DFT results

crystal, space group, case, theory, result, experiment
Mg2C3, No. 12, biaxially strained by -1.5% in the (100) plane, HSE06, lattice constant a 4.852 Å; lattice constant b 4.596 Å; lattice constant c 4.932 Å; density 2.637 g/cm³; mean distance to the nearest neighbour 1.680 Å; shortest distance from C to its first shell of neighbours 1.317 Å, "Mg2C3 (C2/m): a = 4.831, b = 4.7 Å (synchrotron powder X-ray diffraction, on the paper's own axes); unstrained Mg2C3 (β, monoclinic, C2/m): density 2.58 g/cm³"
Ga2BaAs2, No. 166, -, r2SCAN, lattice constant a 4.130 Å; lattice constant c 26.45 Å; density 5.440 g/cm³; mean distance to the nearest neighbour 2.656 Å, "Ga2BaAs2 (phase not stated): density 5.53 g/cm³ (200 K, calculated from X-ray cell)"
V2TiN, No. 129, -, r2SCAN, lattice constant a 3.022 Å; lattice constant c 10.18 Å; density 5.850 g/cm³; mean distance to the nearest neighbour 2.117 Å, -
Ni2B, No. 140, biaxially strained by -2% in the (001) plane, r2SCAN, lattice constant a 4.829 Å; lattice constant c 4.295 Å; density 8.503 g/cm³; mean distance to the nearest neighbour 2.088 Å; shortest distance from B to its first shell of neighbours 2.088 Å; longest distance from B to its first shell of neighbours 2.147 Å, "unstrained Ni2B (CuAl2 type, I4/mcm): a = 4.99, c = 4.244 Å; unstrained Ni2B (I4/mcm): density 8.03 g/cm³ (X-ray)"
Zn4AgInLa6, No. 139, uniaxial [001] strain of -1.2%, r2SCAN, lattice constant a 5.387 Å; lattice constant c 22.64 Å; density 6.659 g/cm³; mean distance to the nearest neighbour 3.266 Å; shortest distance from Ag to its first shell of neighbours 3.377 Å; longest distance from Ag to its first shell of neighbours 3.848 Å, -
TiYGe, No. 129, -, r2SCAN, lattice constant a 4.056 Å; lattice constant c 7.659 Å; density 5.521 g/cm³; mean distance to the nearest neighbour 2.824 Å; mean distance from Ge to its 9 nearest neighbours 2.895 Å, "a = 4.034, c = 7.6 Å (powder X-ray diffraction)"
Si2GeSn, R-3m, -, r2SCAN, lattice constant a 4.090 Å; lattice constant c 40.21 Å; density 4.233 g/cm³; mean distance to the nearest neighbour 2.457 Å, -
ZnAu7, No. 225, -, r2SCAN, lattice constant a 8.187 Å; density 17.48 g/cm³; mean distance to the nearest neighbour 2.894 Å, -